[r2SCAN] GdAu2O4 (C2/c, No. 15): absolute value of the spin moment μS at the Gd site (SOC included) = 6.87 Bohr magnetons
[r2SCAN] Y3RuO6 (R-3, No. 148): Js = 0.090 T
[r2SCAN+rVV10] CsICl2 (R-3m, No. 166): formation energy per atom = -1.39 eV/atom; vs expt.: formation enthalpy -511 kJ/mol (powder, reaction calorimetry with aqueous silver nitrate)
[r2SCAN] Y3AsSe2 (P-3m1, No. 164) (remark: metallic, and in good metals electrons carry most of the heat): bulk modulus divided by modulus of rigidity = 1.71, compressional wave velocity = 5.06 km s⁻¹, shear-wave speed cs = 2.90 km s⁻¹, average sound velocity = 3.22 km s⁻¹, Debye temperature = 332 K, lower limit of lattice thermal conductivity = 0.72 W/(m K)
[r2SCAN+U] Mn6OF11 (C2, No. 5): effective mass of electrons = 1.40 m₀
[r2SCAN] Mn2Ni3P (R-3m, No. 166): DOS at EF = 0.60 per eV per atom
[r2SCAN] CaCuCrS3 (P21/m, No. 11): electron DOS effective mass = 4.4 m₀, effective density of states in the conduction band at 300 K = 2.4e+20 per cm³, separation between the lowest conduction band and the next one of the same spin = 0.01 eV, valence-band hole effective mass = 1.1 m₀, valence band DOS mass = 3.2 m₀, valence band effective density of states Nv at 300 K = 1.4e+20 per cm³
[r2SCAN+rVV10] Ca8Sb5As (I-4, No. 82): cell volume per atom = 29.1 Å³ per atom
[r2SCAN] Zr2Pt2Bi (P4/mbm, No. 127): ρλ figure of merit along the worst transport axis = 18.1 ×10⁻¹⁶ Ω m²
[r2SCAN+rVV10] SnBi (I-4m2, No. 119): reflectivity at 450 nm = 84 %, reflectivity at 550 nm = 86 %, reflectivity at 633 nm = 87 %, reflectivity at 650 nm = 87 %
[r2SCAN] Dy4B6O15 (C2/c): bulk modulus divided by modulus of rigidity = 1.92, compressional wave velocity = 6.61 km s⁻¹, shear-wave speed cs = 3.66 km s⁻¹, average sound velocity = 4.08 km s⁻¹, Debye temperature = 574 K, lower limit of lattice thermal conductivity = 1.7 W/(m K)
[r2SCAN] CoNi2B (Cmcm, No. 63): average Bader charge of Co = 0.31 e, average Bader charge of Ni = -0.02 e, average Bader charge of B = -0.27 e
[r2SCAN+rVV10] Fr2PS5 (P-1, No. 2): minimum P–S interatomic distance = 2.00 Å, S–S nearest-neighbor distance = 2.01 Å, minimum Fr–S interatomic distance = 3.56 Å
[r2SCAN+rVV10] KAuSe3 (C2/c, No. 15): cell volume per atom = 28.2 Å³ per atom
[r2SCAN] Y2NbB6 (P6/mmm, No. 191): cell volume per atom = 11.0 Å³ per atom
[r2SCAN] Ti3Rh4Cu (R-3m, No. 166): average Bader charge of Ti = 1.52 e, average Bader charge of Rh = -1.12 e, average Bader charge of Cu = -0.07 e